Computed values

r²SCAN+rVV10 run on Bi23CmSe30S6 [Cm] finished: volume = 30 Å3/atom
r²SCAN+U run on Sr16PdCr7W8O48 [P-1] finished: volume = 12 Å3/atom
LDA run on Au5Bi2Sb4 [P-3m1] finished: volume = 24 Å3/atom
r²SCAN+rVV10 run on Co2Ni5Ga4Sb4 [R-3m] finished: volume = 15 Å3/atom
r²SCAN+rVV10 run on cubic BaCl2 finished: volume = 32 Å3/atom; vs measured: volume 32.95 Å³/atom (diffraction)
r²SCAN+rVV10 run on Mg3Nb6O11 [P-3m1] finished: volume = 12 Å3/atom; vs measured: volume 11.80 Å³/atom (diffraction)
HSE06 run on P2S6Th [P42/m] finished: volume = 27 Å3/atom
r2SCAN run on BaGeO9Si3 [P-6c2] finished: volume = 13 Å3/atom